Computed values

In experiments on NaF (Fm-3m), the volume is 12.49 Å³/atom (341 K, diffraction). r2SCAN0 predicts that rock-salt NaF has a volume per atom of 11.9 Å³/atom.

DFT-r2SCAN predicts that CaZr$_5$C$_3$ (space group P2$_1$/m) has an enthalpy of formation of -0.68 eV/atom.

r2SCAN+DMFT at 600 K with a fixed double counting, paramagnetic predicts that ZrNb$_3$Fe$_8$ (space group P3m1) (double counting: fixed, bands: r2scan, kelvin: 600) has a calculated paramagnetic-phase band gap from dynamical mean-field theory of 0.0 eV, a maximum persistent local magnetic moment along one axis in the paramagnetic state (DMFT) of 0.73 Bohr magnetons and a maximum DMFT instantaneous local moment √⟨m_z²⟩ of 1.96 Bohr magnetons.

DFT-r2SCAN gives the (0001) surface plane of MnIrGa (space group P6$_3$/mmc) a work function φ of 4.01 eV.

an optimally tuned hybrid with spin-orbit coupling predicts that needle-like SrHfSe$_3$ (space group Pnma) has a calculated energy band gap of 1.23 eV.

r2SCAN+rVV10 gives CaPbO$_3$ (space group R3c) a bulk modulus B of 125 GPa.

DFT-r2SCAN gives the (10$\bar{2}$) surface plane of LiLa$_3$HfTiO$_9$ (space group Pc) a surface energy σ of 1.10 J m⁻².

DFT-r2SCAN gives YGe$_3$N$_3$ (space group P$\bar{3}$1m) an enthalpy of formation of -0.29 eV/atom.

DFT-r2SCAN predicts that Sr$_3$IrO$_5$ (space group Pcca) has a largest atomic magnetic moment of 0.33 Bohr magnetons, a saturation magnetization of 0.00 T and a FM stabilisation energy against the most favourable competing order of -6 meV per magnetic atom.

DFT-r2SCAN predicts that CsRbNiIrO$_6$ (space group R$\bar{3}$m) (remark: the magnetic order is undecided) has a largest atomic magnetic moment of 1.74 Bohr magnetons, a saturation magnetization of 0.00 T, an unsigned degree of spin polarisation at E$_F$ of 0.00 % and a FM stabilisation energy against the most favourable competing order of -4 meV per magnetic atom.

r2SCAN+rVV10 predicts that PtIn$_2$Se$_5$ (space group I$\bar{4}$m2) has a volume per atom of 25.5 Å³/atom.

DFT-PBEsol gives the (105) surface plane of YFe$_2$B$_2$ (space group I4/mmm) a surface energy σ of 2.39 J m⁻².

a calculation of the electrons' pair interaction (RPA screening on LDA's bands, with Morel-Anderson retardation) predicts that MnP-type VS has a Morel–Anderson pseudopotential for 25 meV phonons of 0.14.

DFT-r2SCAN predicts that Fe$_5$GeSi$_4$ (space group P2$_1$2$_1$2$_1$) (remark: the magnetic order is undecided) has a total magnetic moment per atom of 0.00 μ_B/atom.

r2SCAN+rVV10 gives Mn7As3 (space group C2/m) a total magnetic moment per atom of 0.26 μ_B/atom.

DFT-r2SCAN predicts that CsSi (space group I4$_1$/acd) has a calculated energy band gap of 1.42 eV.

r2SCAN+U predicts that NaCuNi$_3$O$_8$ (space group P6$_3$/mmc) has a spin-spiral energy gain over the lowest collinear state of 3.8 meV per magnetic atom, a pitch length of the magnetic spiral of 8 Å, an angular deviation δθ from collinearity for the nearest twisted spin pair in the magnetic spiral of 60 degrees and a spin-spiral twist rate q of 428 ° per nm.

DFT-r2SCAN gives VZnC (space group P$\bar{1}$) a volume per atom of 11.8 Å³/atom.

r2SCAN+rVV10 predicts that Zn$_2$Sb$_2$S$_5$ (space group P2) has a density of 3.96 g/cm³, an E$_{hull}$ (compound itself excluded from the hull) of 73 meV per atom and a cohesive energy of 3.24 eV/atom.

diffusion Monte Carlo on cohesion (with LDA's fixed nodes) predicts that Be23Si5N22 (space group Pm) has an E$_{coh}$ (DMC) of 5.42 eV/atom.

the RPA on the bulk modulus (on r2SCAN's orbitals) predicts that Zr$_4$TaNbN$_6$ (space group P$\bar{6}$2m) has a bulk modulus K calculated within the RPA of 240 GPa.

PBEsol+DMFT at 600 K with a fixed double counting gives ScTi$_4$Co$_3$Pd$_{12}$ (space group R3m) a DMFT magnetic-ion character of the band-edge states (lesser of the two edge values, 0 if there is no gap or a broad band defines it) of 0.00 %.

DFT-r2SCAN gives monoclinic Ag2RhHfO5 (space group P2_1) a density of 8.29 g/cm³, an E$_{hull}$ (compound itself excluded from the hull) of 111 meV per atom, a cohesive energy of 5.05 eV/atom and a D(E$_F$) of 0.08 per eV per atom.

DFT-r2SCAN gives Mn5Ir3 (space group P-4m2) a self-consistent r2SCAN anisotropy field of 22.3 T, a self-consistent r2SCAN magnetic hardness parameter of 5.64, a self-consistent r2SCAN energy-product limit of 24 kJ/m³ and a magnetization μ_0M (r2SCAN) of 0.35 T.